DFT results

## Ag3PO4 (P-43n)
PBE0 results
calculated direct band gap: 2.65 eV

## monoclinic Ga2Se3
DFT-HSE06 results
calculated direct band gap: 2.11 eV
measured: band gap = 1.98 eV (β, 300 K, electrical)

## Cs2AgBiBr6 double perovskite, r2SCAN+rVV10 optimized structure
DD-r2SCANH with spin-orbit coupling results
calculated direct band gap: 3.01 eV
measured: Cs2AgBiBr6 (Fm-3m): smallest direct gap = 2.5 eV (film, optical absorption)

## SbSeI (Pnma), r2SCAN+rVV10 optimized structure
B3LYP results
calculated direct band gap: 2.44 eV

## chalcopyrite CdSnP2 (I-42d), on the r2SCAN+rVV10 structure
QSGW with the vertex results
calculated direct band gap: 1.20 eV
measured: band gap = 1.16 eV (chalcopyrite, 300 K, direct, undoped)

## Pb5S2I6 (C2/m), r2SCAN+rVV10 optimized structure
r2SCAN0 results
calculated direct band gap: 3.34 eV
measured: band gap = 1.73 eV (diffuse reflectance)

## NaSc(SeO3)2 (Pnma), structure from r2SCAN relaxation
DD-RSH-CAM with spin-orbit coupling results
calculated direct band gap: 7.14 eV
measured: optical gap = 5.5 eV (298 K, UV-vis diffuse reflectance)

## BaAg2SnS4 (I222), structure from r2SCAN relaxation
LC-ωPBE results
calculated direct band gap: 6.57 eV

## vacancy-ordered double perovskite Rb2TeBr6 (Fm-3m)
r2SCANh results
calculated direct band gap: 2.89 eV

## K2EuGeSe5 (P21/c)
B3LYP results
calculated direct band gap: 2.00 eV
measured: band gap = 1.84 eV (monoclinic)

## ZrSiO4 (I41/amd), on the r2SCAN structure
QSGW results
calculated direct band gap: 9.02 eV

## Ca4LaO(BO3)3 (Cm)
RPBE results
calculated direct band gap: 4.37 eV

## Rb2Zn3(SeO3)4 (P21/c)
AM05 results
calculated direct band gap: 4.20 eV

## Li2In2GeSe6 (Cc), r2SCAN+rVV10 optimized structure
G0W0@PBE results
calculated direct band gap: 2.48 eV
measured: band gap = 2.3 eV

## cotunnite (PbCl2)
DFT-HSE06 results
calculated direct band gap: 4.96 eV
measured: band gap = 4.88 eV (orthorhombic, 298 K)

## LiSrAlF6 (P-31c)
B3LYP results
calculated direct band gap: 9.82 eV
measured: optical gap = 10.4 eV (optical absorption edge)